Simulation summary

monoclinic Ga2O3, nitrogen substitutional on oxygen (site 3 of 3), 16.7% N doping by HSE06@PBE (remark: doubtful) => calculated widest gap near the Fermi level 1.835 eV; vs experiment: undoped Ga2O3 (C2/m): band gap 4.9 eV (direct)
rhombohedral MgCdTe2 (space group #160), (0001) biaxial strain ε = +0.75% (a {111} plane of the underlying cubic structure) by HSE06 => calculated widest gap near the Fermi level 2.149 eV, calculated gap between filled and empty levels 2.149 eV
vacancy-ordered double perovskite Rb2PtBr6, neutral bromine interstitial, cell size N_atoms = 36 by PBE0 => calculated widest gap near the Fermi level 1.493 eV, calculated gap between filled and empty levels 1.004 eV, net spin moment of the cell 1 μB, largest spin moment on one atom 0.341 μB
monoclinic Hg3S2Te (space group #5), selenium substitutional on sulfur, 1 out of 8 by HSE06@PBE => calculated widest gap near the Fermi level 1.075 eV, calculated gap between filled and empty levels 1.075 eV
rhombohedral InGaZnO4 (space group #160), mercury substitutional on gallium, 1 out of 4 by RPBE (remark: doubtful: a missing or small moment may come from starting with too little spin, or none) => calculated widest gap near the Fermi level 0.897 eV, calculated gap between filled and empty levels 0.000 eV; vs experiment: undoped InGaZnO4 (R-3m): band gap 3.5 eV (single crystal)
tetragonal GeSi5N8 (space group #82) by revTPSS => calculated widest gap near the Fermi level 3.630 eV, calculated gap between filled and empty levels 3.630 eV
TiSiC2 (space group P63mc), As substituting for C (next to 1 Si and 3 Ti), 1 in 16 by PBE (remark: doubtful: the moment doesn't fit the electron count, so bands are partly filled on this k-mesh) => calculated widest gap near the Fermi level 0.340 eV, calculated gap between filled and empty levels 0.000 eV
trigonal WMoSSe3 (space group #156), indium substitutional on molybdenum, 1 out of 4 by HSE06 (remark: doubtful: the moment doesn't fit the electron count, so bands are partly filled on this k-mesh) => calculated widest gap near the Fermi level 0.372 eV, calculated gap between filled and empty levels 0.000 eV, net spin moment of the cell 1.5 μB, largest spin moment on one atom 0.211 μB
α-Cr2O3, manganese substitutional on chromium, 1 out of 16 by PBEsol (remark: doubtful: the run may have ended in a false, metastable or unconverged electronic or spin state) => calculated widest gap near the Fermi level 0.910 eV; vs experiment: undoped Cr2O3 (eskolaite, R-3c): band gap 3.5 eV
Bi2InSbTe6, sheet by HSE06@PBE => calculated widest gap near the Fermi level 0.746 eV, calculated gap between filled and empty levels 0.746 eV
hexagonal diamond Si (space group P63/mmc), B substituting for Si, 1 in 36 by PBEsol => calculated widest gap near the Fermi level 0.236 eV, calculated gap between filled and empty levels 0.000 eV; vs experiment: undoped Si (4-layer polytype, P63/mmc): band gap 1.2 eV (optical transmission)
tetragonal InGaPAs (space group #115), magnesium substitutional on gallium, at a (001) biaxial strain of +1.5% (ordered structure's axes), site fraction 1/8 by PBEsol => calculated widest gap near the Fermi level 0.369 eV, calculated gap between filled and empty levels 0.000 eV
monoclinic LaGd3O6 (space group #6) by PBEsol0 => calculated widest gap near the Fermi level 5.943 eV, calculated gap between filled and empty levels 5.943 eV, largest spin moment on one atom 6.860 μB
monazite-type BiAsO4, neutral oxygen vacancy (site 3 of 4), cell size N_atoms = 24 by PBE => calculated widest gap near the Fermi level 3.128 eV, calculated gap between filled and empty levels 3.128 eV
Cd3Zn3S5Se (space group P3m1) by HSE06@PBE => calculated widest gap near the Fermi level 2.224 eV, calculated gap between filled and empty levels 2.224 eV
γ-Ge3N4 (space group #227) by r2SCANh => calculated widest gap near the Fermi level 3.360 eV, calculated gap between filled and empty levels 3.360 eV
Ge2SiN4 (space group I-42d), neutral Ge-on-Si antisite, 28-atom cell by PBEsol+D3 => calculated widest gap near the Fermi level 2.566 eV, calculated gap between filled and empty levels 2.566 eV
orthorhombic MgFeF4 (space group #65) by PBEsol => calculated widest gap near the Fermi level 1.323 eV, calculated gap between filled and empty levels 0.000 eV
stannite CuZn2InSe4, neutral copper vacancy, cell size N_atoms = 32 by PBEsol => calculated widest gap near the Fermi level 0.579 eV, calculated gap between filled and empty levels 0.000 eV
3R-ZnIn2S4 by LDA => calculated widest gap near the Fermi level 0.338 eV, calculated gap between filled and empty levels 0.338 eV; vs experiment: band gap 2.86 eV (single crystal, optical absorption at room temperature)
InAl5N6 (space group R3) by LAK => calculated widest gap near the Fermi level 3.934 eV, calculated gap between filled and empty levels 3.934 eV
WSeTe (space group P63mc), P substituting for Se, 1 in 8 by r2SCAN+rVV10 => calculated widest gap near the Fermi level 0.400 eV, calculated gap between filled and empty levels 0.000 eV
monoclinic Sc3In2N5 (space group #12) by PBE => calculated widest gap near the Fermi level 1.408 eV, calculated gap between filled and empty levels 1.408 eV
orthorhombic LaLuO3 (space group #62), chlorine substitutional on oxygen (4-fold site), 4.17% Cl doping by HSE06 (remark: doubtful: the k-mesh, or the interpolation on it, may be too coarse) => calculated widest gap near the Fermi level 5.738 eV, net spin moment of the cell 1 μB, largest spin moment on one atom 0.166 μB; vs experiment: undoped LaLuO3 (perovskite, Pnma): optical gap 5.6 eV
monoclinic Ca2Ti2MnO8 (space group #12), neutral hydrogen in an interstitial position, cell size N_atoms = 26 by PBEsol => calculated widest gap near the Fermi level 1.100 eV, calculated gap between filled and empty levels 0.096 eV
monoclinic Be3CdO4 (space group #6) by PBEsol0 => calculated widest gap near the Fermi level 4.025 eV, calculated gap between filled and empty levels 4.025 eV
tetragonal ScSi2TaO8 (space group #119), antimony substitutional on silicon (site 1 of 2), 1 out of 6 by HSE06 => calculated widest gap near the Fermi level 2.680 eV, calculated gap between filled and empty levels 0.000 eV
monoclinic MgZnSi2N4 (space group #4) by HSE06 => calculated widest gap near the Fermi level 4.912 eV, calculated gap between filled and empty levels 4.912 eV
InGa3O6 (space group R3), neutral In-on-Ga antisite (site 2 of 3), 40-atom cell by PBEsol => calculated widest gap near the Fermi level 2.123 eV, calculated gap between filled and empty levels 2.123 eV; vs experiment: In0.5Ga1.5O3 (alloy, monoclinic beta-Ga2O3 type (dominant), C2/m): band gap 4.55 eV (film)
dolomite-type MgCdC2O6 (space group R-3), B substituting for C, 1 in 8 by PBE => calculated widest gap near the Fermi level 3.337 eV, calculated gap between filled and empty levels 0.109 eV
FePS3, neutral phosphorus on the iron site in a sheet, cell size N_atoms = 30 by AM05 => calculated widest gap near the Fermi level 0.246 eV, calculated gap between filled and empty levels 0.000 eV
trigonal Ba3Hf2SnO9 (space group #164), neutral hafnium on the barium site (site 1 of 2), cell size N_atoms = 30 by HSE06@PBE => calculated widest gap near the Fermi level 3.261 eV, calculated gap between filled and empty levels 3.261 eV